Calculated properties

According to PBEsol, MoO$_{8}$Pb$_{2}$W (No. 82) has a calculated band gap of 2.71 eV.
At the r2SCAN level, ordered Ga$_{0.5}$Al$_{0.5}$N (No. 156) shows a calculated band gap of 3.40 eV.
Measurements on AlSb (F-43m) find a band gap of 1.6 eV (zincblende, 0 K). At the HSE06@PBE level, AlSb (F-43m) shows a calculated band gap of 1.76 eV.
At the HSE03 level, the (100) surface of PbSn4Se5 (I4/mmm) (6.3 Å film) shows a calculated band gap of 0.00 eV.
At the HSE06@PBE level, InAlSb2 (P3m1) shows a calculated band gap of 0.99 eV.
At the HSE06 level, Al$_{2}$AsBi(11-20) (No. 160) (slab thickness = 8.5 Å) shows a calculated band gap of 1.19 eV.
At the PBE0@PBE level, Al$_{2}$AsGaP$_{2}$ (No. 156) shows a calculated band gap of 2.54 eV.
At the PBE+D3(BJ) level, CCaFKO$_{3}$ (No. 187) shows a calculated band gap of 4.60 eV.
At the HSE06 level, the (100) surface of Mg4CdS5 (I-4m2) (8.1 Å film) shows a calculated band gap of 3.69 eV.
According to PBE+D3(BJ), tetragonal lanthanum oxychloride(100) (slab thickness = 6.2 Å) has a calculated band gap of 3.81 eV.
At the PBE level, ordered Sc$_{0.5}$In$_{0.5}$N(10-10) (No. 166) (slab thickness = 3.8 Å) shows a calculated band gap of 0.44 eV.
In experiments on SrS (Fm-3m), the band gap is 4.1 eV (298 K). At the PW91 level, rocksalt strontium sulfide (No. 225) shows a calculated band gap of 2.43 eV.
When MgGeN2 (Pna21) is measured, the band gap is 4.28 eV (film, optical transmittance). At the PBEsol+D3 level, the (11-20) surface of MgGeN2 (P3m1) (11.2 Å film) shows a calculated band gap of 0.61 eV.
In the lab, bulk Al2O3 (θ, C2/m) shows a band gap of 7.4 eV. At the HSE06@PBE level, theta-alumina(100) (slab thickness = 5.7 Å) shows a calculated band gap of 6.25 eV.
Experimentally, bulk GeO2 (rutile, P42/mnm) has a band gap of 4.68 eV (10 K, optical absorption). At the PBEsol level, cristobalite-type germanium dioxide(001) (No. 92) (slab thickness = 9.0 Å) shows a calculated band gap of 2.16 eV.
According to PBEsol, GaMgO$_{4}$Sc(11-20) (No. 160) (slab thickness = 6.7 Å) has a calculated band gap of 3.13 eV.
Experimentally, Mg0.5Zn0.5O (alloy, P63mc) has a band gap of 4.5 eV (film). At the LDA level, ordered Mg$_{0.5}$Zn$_{0.5}$O(11-20) (No. 156) (slab thickness = 8.2 Å) shows a calculated band gap of 2.13 eV.
Measurements on bulk GaAs (F-43m) find a band gap of 1.42 eV (300 K, bulk). At the HSE06@PBE level, WZ gallium arsenide(10-10) (slab thickness = 10.4 Å) shows a calculated band gap of 1.61 eV.
When bulk AlP (F-43m) is measured, the band gap is 2.45 eV (300 K, indirect). According to HSE06@PBE, wurtzite aluminum phosphide(10-10) (slab thickness = 6.7 Å) has a calculated band gap of 2.59 eV.
According to HSE06, Ge$_{2}$HfO$_{8}$Zr (No. 82) has a calculated band gap of 5.72 eV.
At the HSE06 level, O$_{7}$ScSi$_{2}$Y (No. 5) shows a calculated band gap of 6.63 eV.
In experiments on bulk HgTe (zincblende, F-43m), the band gap is 0.0 eV (298 K, zero-gap, direct). According to PBEsol, the (10-10) surface of cinnabar HgTe (P3121) (10.4 Å film) has a calculated band gap of 0.35 eV.
As measured, AlGaO3 (alloy, R-3c) has a band gap of 6.45 eV (film, XPS energy-loss onset). At the B3LYP level, AlGaO$_{3}$ (No. 161) shows a calculated band gap of 6.13 eV.
According to PBE, Mo$_{2}$Nb$_{2}$W(0001) (No. 166) (slab thickness = 13.8 Å) has a calculated band gap of 0.00 eV.
Measurements on GaI3O9 (P63) find a band gap of 3.94 eV (powder, optical measurement). At the HSE06@PBE level, GaI3O9 (P63) shows a calculated band gap of 4.89 eV.
Experiment gives SnS (orthorhombic layered, Pnma) a band gap of 1.15 eV (80 K, optical absorption). At the MS2 level, rocksalt tin monosulfide shows a calculated band gap of 0.00 eV.
According to HSE06@PBE, ordered ZnS$_{0.5}$Se$_{0.5}$ (No. 160) has a calculated band gap of 2.60 eV.
At the LDA level, MoTa(010) (No. 65) (slab thickness = 14.0 Å) shows a calculated band gap of 0.00 eV.
At the HSE06 level, a (010) film of InN$_{3}$ScY (thickness t ≈ 7 Å (ordered-cell indices), Ga substitution at the outermost Y sites) shows a calculated band gap of 1.24 eV.
In the lab, FeSe2 (Pnnm) shows a band gap of 0.9 eV. At the HSE06 level, marcasite-type iron diselenide (No. 58) (remark: doubtful) shows a calculated band gap of 1.61 eV.
At the HSE06@PBE level, sodium tungstate (No. 227) shows a calculated band gap of 6.52 eV.
In experiments on bulk Ga2Se3 (β, Cc), the band gap is 1.98 eV (300 K, electrical). At the HSE06@PBE level, beta-gallium(III) selenide(010) (slab thickness = 17.5 Å) shows a calculated band gap of 2.14 eV.